At the HSE level, huntite-type YGa3(BO3)4 (R32) shows an electronic permittivity of 3.22, a refractive index of 1.79, a birefringence of 0.080, a reflectance below the gap of 0.081 and an electronic polarisability of 19.4 Å³ per formula unit. According to r²SCAN, Ca3AlAs3 (#62) has an electronic permittivity of 8.44, an ionic permittivity of 8.04, a refractive index of 2.91, a birefringence of 0.090, a reflectance below the gap of 0.238 and an electronic polarisability of 29.3 Å³ per formula unit. At the HSE level, AuTa2F12 (#2) shows an electronic permittivity of 2.36, a refractive index of 1.54, a birefringence of 0.074, a reflectance below the gap of 0.045 and an electronic polarisability of 15.8 Å³ per formula unit. At the r²SCAN+U and HSE06 level, CrP2O7 (P21) shows an electronic permittivity of 3.63, an ionic permittivity of 6.58, a refractive index of 1.90, a birefringence of 0.252, a reflectance below the gap of 0.097 and an electronic polarisability of 13.8 Å³ per formula unit. At the r²SCAN level, BaZn(CN2)2 (Pbca) shows an electronic permittivity of 3.39, an ionic permittivity of 4.82, a refractive index of 1.84, a birefringence of 0.165, a reflectance below the gap of 0.088 and an electronic polarisability of 13.0 Å³ per formula unit. At the PBEsol+U level, LaBiRu2O7 (#74) (remark: has imaginary modes) shows an electronic permittivity of 10.0, a refractive index of 3.16, a birefringence of 0.332, a reflectance below the gap of 0.270, an electronic polarisability of 25.0 Å³ per formula unit and a highest polar longitudinal frequency of 625 cm-1. At the r²SCAN level, Na3AgO2 (#72) shows an electronic permittivity of 3.74, an ionic permittivity of 3.18, a refractive index of 1.93, a birefringence of 0.126, a reflectance below the gap of 0.101 and an electronic polarisability of 9.87 Å³ per formula unit. According to r²SCAN and r²SCAN+rVV10, SiSe2 (#14) has an electronic permittivity of 5.28, an ionic permittivity of 1.28, a refractive index of 2.30, a birefringence of 0.314, a reflectance below the gap of 0.155 and an electronic polarisability of 11.2 Å³ per formula unit. At the HSE level, Rb2Mn3Se4 (#72) shows an electronic permittivity of 4.53, a refractive index of 2.13, a birefringence of 0.146, a reflectance below the gap of 0.130 and an electronic polarisability of 31.4 Å³ per formula unit. As measured, CaMg3(CO3)4 (R32) has a refractive index of 1.615 (huntite, at 589 nm, single value for anisotropic crystal). At the HSE level, huntite CaMg3(CO3)4 shows an electronic permittivity of 2.59, a refractive index of 1.61, a birefringence of 0.164, a reflectance below the gap of 0.054 and an electronic polarisability of 16.7 Å³ per formula unit. At the r²SCAN level, Mg(NO3)2 (#205) shows an electronic permittivity of 2.36, an ionic permittivity of 2.23, a refractive index of 1.54, a birefringence of 0.000, a reflectance below the gap of 0.045 and an electronic polarisability of 8.01 Å³ per formula unit. At the r²SCAN level, PbCuAsO4 (#2) shows an electronic permittivity of 4.29, an ionic permittivity of 8.61, a refractive index of 2.07, a birefringence of 0.101, a reflectance below the gap of 0.122 and an electronic polarisability of 13.4 Å³ per formula unit. At the HSE level, BiMoO4 (#30) shows an electronic permittivity of 6.82, a refractive index of 2.61, a birefringence of 0.266, a reflectance below the gap of 0.199 and an electronic polarisability of 12.4 Å³ per formula unit. According to r²SCAN and r²SCAN+rVV10, BaLaAgS3 (#63) has an electronic permittivity of 5.76, an ionic permittivity of 8.82, a refractive index of 2.40, a birefringence of 0.153, a reflectance below the gap of 0.170 and an electronic polarisability of 22.7 Å³ per formula unit. According to r²SCAN, Y2MgZrO6 (#14) has an electronic permittivity of 4.09, an ionic permittivity of 18.7, a refractive index of 2.02, a birefringence of 0.059, a reflectance below the gap of 0.115 and an electronic polarisability of 14.8 Å³ per formula unit. According to HSE, SrIn2P2 (#194) has an electronic permittivity of 9.60, a refractive index of 3.10, a birefringence of 0.087, a reflectance below the gap of 0.262 and an electronic polarisability of 23.1 Å³ per formula unit. At the HSE level, Ba2ZrTiN4 (#99) shows an electronic permittivity of 6.47, a refractive index of 2.54, a birefringence of 0.059, a reflectance below the gap of 0.190 and an electronic polarisability of 21.1 Å³ per formula unit. At the r²SCAN level, Ga2(HPO3)3 (P63/m) shows an electronic permittivity of 2.66, an ionic permittivity of 3.30, a refractive index of 1.63, a birefringence of 0.026, a reflectance below the gap of 0.058 and an electronic polarisability of 16.9 Å³ per formula unit. At the PBEsol+U level, Sc3VO6 (#148) shows an electronic permittivity of 5.00, an ionic permittivity of 10.2, a refractive index of 2.24, a birefringence of 0.049, a reflectance below the gap of 0.146 and an electronic polarisability of 15.5 Å³ per formula unit. According to r²SCAN and HSE06, Eu2(CN2)Cl2 (C2/m) has an electronic permittivity of 3.39, an ionic permittivity of 4.13, a refractive index of 1.84, a birefringence of 0.230, a reflectance below the gap of 0.088 and an electronic polarisability of 15.2 Å³ per formula unit. According to HSE, SmBS3 (#33) has an electronic permittivity of 5.91, a refractive index of 2.43, a birefringence of 0.088, a reflectance below the gap of 0.174 and an electronic polarisability of 14.7 Å³ per formula unit. As measured, HfO2 (monoclinic, P21/c) has a refractive index of 2.03 (film, at 550 nm, spectroscopic ellipsometry). As measured, HfO2 (phase not stated) has an electronic permittivity of 4 (refractive index squared). According to r²SCAN, monoclinic HfO2 has an electronic permittivity of 4.54, an ionic permittivity of 13.1, a refractive index of 2.13, a birefringence of 0.083, a reflectance below the gap of 0.130 and an electronic polarisability of 4.47 Å³ per formula unit. According to r²SCAN+rVV10 and PBEsol+U, AgVP2S6 (P2/c) has an electronic permittivity of 8.27, an ionic permittivity of 5.39, a refractive index of 2.88, a birefringence of 0.878, a reflectance below the gap of 0.234 and an electronic polarisability of 34.6 Å³ per formula unit. At the HSE level, YPSe2S2 (#2) shows an electronic permittivity of 5.32, a refractive index of 2.31, a birefringence of 0.315, a reflectance below the gap of 0.156 and an electronic polarisability of 21.1 Å³ per formula unit. At the HSE level, Zn3GeTe2F6 (#5) shows an electronic permittivity of 4.28, a refractive index of 2.07, a birefringence of 0.239, a reflectance below the gap of 0.121 and an electronic polarisability of 25.5 Å³ per formula unit. According to r²SCAN and r²SCAN+rVV10, AlSiTe (#166) has an electronic permittivity of 8.20, an ionic permittivity of 1.16, a refractive index of 2.86, a birefringence of 0.390, a reflectance below the gap of 0.233 and an electronic polarisability of 13.7 Å³ per formula unit. According to r²SCAN, SrSnTa2O7 (#119) (remark: has imaginary modes) has an electronic permittivity of 5.05, a refractive index of 2.25, a birefringence of 0.044, a reflectance below the gap of 0.147, an electronic polarisability of 22.4 Å³ per formula unit and a highest polar longitudinal frequency of 771 cm-1. According to r²SCAN+U and HSE06, VWO4 (#109) (remark: has imaginary modes) has an electronic permittivity of 6.03, a refractive index of 2.46, a birefringence of 0.079, a reflectance below the gap of 0.177, an electronic polarisability of 9.80 Å³ per formula unit and a highest polar longitudinal frequency of 811 cm-1. At the PBEsol+U level, Eu2H3Cl (#164) shows an electronic permittivity of 5.60, an ionic permittivity of 7.82, a refractive index of 2.37, a birefringence of 0.293, a reflectance below the gap of 0.165 and an electronic polarisability of 13.6 Å³ per formula unit. Experiment gives CuGaS2 (I-42d) an electronic permittivity of 6.15 (298 K), a refractive index of 2.67 (chalcopyrite) and a size of the birefringence of 0.0057 (ne < no). At the HSE level, chalcopyrite CuGaS2 shows an electronic permittivity of 6.47, a refractive index of 2.54, a birefringence of 0.001, a reflectance below the gap of 0.190 and an electronic polarisability of 11.5 Å³ per formula unit. Experimentally, Rb2SeO4 (Pnma) has a refractive index of 1.5515 (orthorhombic, single crystal, at 589 nm, least principal value). According to r²SCAN, Rb2SeO4 (Pnma) has an electronic permittivity of 2.44, an ionic permittivity of 4.25, a refractive index of 1.56, a birefringence of 0.010, a reflectance below the gap of 0.048 and an electronic polarisability of 10.3 Å³ per formula unit. At the HSE level, CaFeOSe (#62) shows an electronic permittivity of 4.91, a refractive index of 2.22, a birefringence of 0.136, a reflectance below the gap of 0.143 and an electronic polarisability of 10.1 Å³ per formula unit.